* (0001) Zr5Sn3 surface [P63/mcm, No. 193]: PBEsol surface energy 1.69 J/m2
* defect chalcopyrite MgGa2Se4: r2SCAN theoretical band gap 2.48 eV [lab value: band gap = 2.96 eV (defect chalcopyrite-like, tetragonal, powder, 300 K, UV-Vis-NIR diffuse reflectance)]
* In2AsP [P-4m2, No. 115]: AFQMC on cohesion (with the RPA's size correction) cohesive energy by AFQMC 3.23 eV per atom, share of the cohesive energy that comes from correlation 49 %
* 3R-NbSe2: rev-vdW-DF2 formation energy -0.87 eV/atom
* Ga3Se [R-3m, No. 166]: r2SCAN bulk modulus 55 GPa
* Ru2VIn [P4/mmm]: r2SCAN volume 14.9 Å³/atom
* HgC4H10S2 [C2/c, No. 15]: r2SCAN+D4 formation energy -0.16 eV/atom
* Cd2Si2AsP3 [C2, No. 5]: HSE06 theoretical least direct gap 1.91 eV